Q: What does PET-MAD-S 1.6 (machine-learned potential) give for CaBe2As2 (P-3m1)?
A: The formation energy is -0.8 eV per atom.

Q: What does DFT-PBEsol give for Al3NP2 (P3m1)?
A: The density is 2.579 g/cm³, the mean distance to the nearest neighbour is 2.131 Å, the lattice constant a is 3.604 Å, the lattice constant c is 8.978 Å and the mean distance from the Al site to its first shell of neighbours is 2.206 Å.

Q: What does PET-MAD-S 1.6 (machine-learned potential) give for cubic zinc monosulfide (+1% uniaxial strain along [111])?
A: The volume is 20 Å³ per atom.
As measured, unstrained ZnS (F-43m) has a volume of 20.51 Å³/atom (diffraction).

Task: estimate the MACE-MPA-0 (machine-learned potential) result for Ti3Al (P63/mmc).
Answer: volume 17 Å³ per atom
Experiment gives it a volume of 16.72 Å³/atom (300 K, diffraction).